DFT results

Crystal  Symmetry  System  Theory  Calculated smallest direct gap [eV]  expt.
half-Heusler ScPdSb (110) surface  -  4.4 Å thick film  BLYP  0.470  -
trigonal Ga1 In1 Sb2 (11-20) surface  P3m1  8.9 Å thick film  PW91  1.118  bulk Ga0.5In0.5Sb (alloy, F-43m): band gap 0.34 eV
Ge-III (001) surface  -  H-terminated 8.8 Å slab  DFT (PBEsol)  1.450  -
GeSiO4  P21/c  -  HSE06@PBE  4.556  -
monoclinic Hf2 S1 Se3  Cm  sheet, 1L  PBE0@PBE  2.103  bulk Hf2 S1 Se3 (alloy, P-3m1): band gap 1.35 eV (300 K, optical absorption edge)
O2 Si1  -  (100) film, ≈8 Å thick, O → S substitution at the outermost O sites  HSE06@PBE  2.570  -
rhombohedral Br1 P1 Sb1 Tl1 (11-20) surface  R3m  6.0 Å thick film  DFT (PBEsol)  0.947  -
PdSeO3  P21/m  sheet, 1 layer  GLLB-SC  2.392  -
rock-salt CaS  Fm-3m  (001) surface, 14.1 Å film  HSE06 hybrid DFT  3.453  bulk CaS (NaCl structure, Fm-3m): smallest direct gap 5.34 eV (2 K, at X)
As2 Ge1 Zn1  -  (110) film, thickness: approx. 8 Å  HSE06 hybrid DFT  1.534  -
rhombohedral S1 Se1 Ti1  R3m  sheet, 1L  r2SCAN meta-GGA  1.166  -
wurtzite AlP  P63mc  (11-20) surface, 15.5 Å film  PBE0@PBE  3.291  bulk AlP (zincblende, F-43m): smallest direct gap 3.58 eV (300 K)
monoclinic Mo1 S6 W2  Cm  sheet, 1L  HSE06@PBE  2.449  -
Re3Se4Cl  P-1  -  HSE06@PBE  1.885  -
Mg3ZnO4  P4/mmm  -  DFT (PBE)  3.291  -
monoclinic Mo1 Te4 W1  C2/m  sheet, 3-layer-thick film  HSE06@PBE  1.347  -